Formula	Space group	Case	Functional	Remark	Maximum zone-center phonon frequency (no LO-TO splitting) [1/cm]	measured
Al7As3Sb4	R3m	-	DFT-r2SCAN	without LO-TO splitting	371	-
Au$_{2}$CuSn	R3m	-	DFT-r2SCAN	without LO-TO splitting	181	-
TiMoN$_{2}$	Amm2	-	DFT-PBEsol	without LO-TO splitting	643	-
epsilon-indium sulfide	-	ε$_{biax}$ = -3% in the (11$\bar{2}$0) plane, all other strains zero	MACE-MPA-0 (machine-learned potential)	without LO-TO splitting	354	unstrained In2S3 (tetragonal defect spinel, I41/amd): highest zone-centre phonon 367 cm⁻¹ (Raman scattering)
Y6Zn4InGa	C2/m	-	PET-OMAD-S (machine-learned potential)	without LO-TO splitting	177	-
AlB$_{3}$N$_{3}$Sb	R3m	lattice fixed to that of AlB$_{3}$N$_{3}$As	DFT-PBEsol	without LO-TO splitting	1259	-
YAg$_{2}$Zn$_{2}$	I4/mmm	-	SG4	without LO-TO splitting	240	-
MoCu$_{4}$	R$\bar{3}$m	lattice fixed to that of MoPd$_{4}$	MACE-MPA-0 (machine-learned potential)	without LO-TO splitting	147	-
RbAuF$_{6}$	R$\bar{3}$	-	SevenNet-0+D3(BJ) (machine-learned potential)	without LO-TO splitting	549	-
CoAg$_{2}$Cu	P4/mmm	-	SevenNet-0 (machine-learned potential)	without LO-TO splitting	177	-
rock-salt PbSe	Fm-3m	+1.8% shear strain between [001] and [110]	DFT (LDA)	without LO-TO splitting	46	unstrained PbSe (Fm-3m): zone-centre TO phonon 44 cm⁻¹ (300 K)
fluorine (F)	Fmmm	at 2 GPa	PBEsol+D3	without LO-TO splitting	994	-
TeSe$_{2}$	C2/m	under uniaxial strain of +2% in the [001] direction	rVV10	without LO-TO splitting	169	-
tin diselenide (SnSe$_{2}$)	I4/mmm	-	rVV10	without LO-TO splitting	128	-
LaNi$_{3}$Cu$_{2}$	P6/mmm	(0001) biaxial strain, ε = +1.2%	DFT-HSE06	without LO-TO splitting	282	-
L12 FePt$_{3}$	-	ε$_{biax}$ = +1.6% in the (001) plane, all other strains zero	MEAM (force field)	not the ground state; without LO-TO splitting	197	-